DFT results

Formula  Symmetry  System  Theory  Remark  Result  experiment
niobium(IV) selenide  -  Nb_{Se} (q = 0) in a sheet, supercell size: 36 atoms, chemical potential limit: Se-rich  PBE  doubtful: it includes the strain energy of another functional's geometry  formation energy 5.1 eV  -
CsTlPb2Br6  Pmn21  -  PBE  -  volume 38 Å³/atom  -
MgCuSn  F-43m  -  PBEsol  -  lattice constant a 6.156 Å  a = 6.224 Å (diffraction)
NiCr2Se4  Fd-3m  -  RPBE  doubtful  density of states within about 0.4 eV of the Fermi level 0.546 states/eV per atom; spin polarisation near the Fermi level 59.12 %; largest spin moment on one atom 2.696 μB  -